First-principles data

Task: estimate the DFT (PBE) result for PtPdSiGe in Pmc2$_1$, no. 26 (superlattice with 1/1 periodicity).
Answer: mean distance from Ge to its 8 nearest neighbours 2.673 Å

Q: What does DFT (PBE) give for CdHgZnS$_3$ in P3m1, no. 156?
A: The volume is 24.5 Å³/atom.

Task: estimate the rev-vdW-DF2 result for a two-dimensional crystal of cadmium chloride (bilayer, parallel stacking, Cl over Cd).
Answer: ionization energy 8.12 eV

Q: What does DFT (PBE) give for Mg4SiGe in P4/nmm (2 + 2 superlattice)?
A: The volume is 22.3 Å³/atom.

Q: What does DFT (r2SCAN) give for SrPd$_2$Ge$_2$ in I4/mmm, no. 139?
A: The volume is 19.9 Å³/atom.

Task: estimate the DFT (PBEsol) result for a two-dimensional crystal of molybdenum ditelluride.
Answer: calculated band gap 1.14 eV

Task: estimate the RPBE result for rutile SnO2 in P42/mnm.
Answer: shear modulus (Hill average) 80.94 GPa, Young's modulus (Hill average) 207.1 GPa, elastic constant C11 192.6 GPa, elastic constant C12 122.2 GPa, elastic constant C13 116.5 GPa and elastic constant C33 355.2 GPa
Measurements on it find a shear modulus of 98 GPa (polycrystal, ultrasonic), a Young's modulus of 263 GPa (298 K), a C11 of 261.7 GPa (single crystal), a C12 of 177.2 GPa (single crystal), a C13 of 156 GPa (single crystal, ultrasonic pulse superposition) and a C33 of 449.6 GPa (single crystal).

Q: What does PBE+D3(BJ) give for a two-dimensional crystal of zirconium disulfide (double layer, interlayer rotation 180°, S at the Zr top site)?
A: The lattice constant a is 3.638 Å, the mean distance to the nearest neighbour is 2.557 Å, the height between the outermost atoms is 8.736 Å and the spacing of the two layers' centres is 5.817 Å.

Task: estimate the RPBE result for a two-dimensional crystal of tungsten disulfide (bilayer, 180° twist, S on top of S).
Answer: ionization energy 5.43 eV

Q: What does DFT (PBE) give for CdZnSeS in Pmm2, no. 25 (superlattice with 3/3 periodicity)?
A: The volume is 24.7 Å³/atom.

Task: estimate the DFT (PBEsol) result for MoWSi$_2$C$_4$ in P3m1, no. 156 (superlattice with 2/2 periodicity).
Answer: energy of formation 0.29 eV/atom

Q: What does DFT (PBE) give for RuCoNi in P3m1?
A: The density is 10.04 g/cm³, the mean distance to the nearest neighbour is 2.522 Å, the lattice constant a is 2.592 Å, the lattice constant c is 6.213 Å and the mean distance from Ru to its 12 nearest neighbours is 2.586 Å.

Q: What does DFT (PBEsol) give for PtNiGe$_2$ in Pmc2$_1$, no. 26?
A: The calculated band gap is 0.00 eV.

Task: estimate the DFT (PBE) result for Co2Pd2Si3Ge in Pm.
Answer: density of states within about 0.4 eV of the Fermi level 0.383 states/eV per atom

Task: estimate the DFT (r2SCAN) result for YMnCo in Imma, no. 74 (remark: doubtful: it includes the strain energy of another functional's geometry).
Answer: energy of formation -0.02 eV/atom

Task: estimate the DFT (PBE) result for Ca$_2$Mg$_2$As$_2$IBr in Pmm2, no. 25 (superlattice with 1/1 periodicity) (remark: doubtful: it includes the strain energy of another functional's geometry).
Answer: energy of formation -0.99 eV/atom